DFT results

[DFT-PBEsol] stishovite (SiO2) (P42/mnm), (100) surface, 8.4 Å film: γ_surf = 1.29 J/m^2; vs measured: SiO2 (amorphous): mean surface energy = 0.259 J/m² (296 K, heat of solution)
[DFT-PBE] Mn2GaAl (Pmmm): min. optical phonon freq. at Γ (imag. as negative) = 146.3 cm⁻¹
[DFT (LDA)] zincite (ZnO): calculated largest gap near EF = 0.726 eV, calculated energy separation between the highest filled and lowest empty states = 0.726 eV; vs measured: band gap = 3.2 eV (wurtzite)
[PET-OMat-S (machine-learned potential)] ordered SrSe₀.₅S₀.₅ (P4/mmm), (110) surface plane, film 9.3 angstroms in thickness: γ_surf = 0.35 J/m^2
[DFT-PBE] NiAl (P2₁3), (110) surface plane, film 9.8 angstroms in thickness: vacuum work function = 4.50 eV; vs measured: NiAl (CsCl structure (B2), Pm-3m): work function = 4.81 eV ((110) face, photoemission low-energy cutoff)
[MACE-MPA-0 (machine-learned potential)] ordered In₀.₅Al₀.₅P (P3m1): mean atomic volume = 23.6 Å^3/atom
[HSE06@PBE] BaPbF₆ (R3̄m), V_{F}⁰ defect, 24-atom supercell at +1.6% (0001) epitaxial strain: calculated largest gap near EF = 2.770 eV, calculated energy separation between the highest filled and lowest empty states = 1.331 eV, total spin magnetic moment of the cell = 0.999 Bohr magnetons, largest single-site spin moment (m_max) = 0.245 Bohr magnetons
[TPSS] Al₄HfZrC₅ (R3m): average DOS within approximately ±0.4 eV of the Fermi level = 0.156 states/eV per atom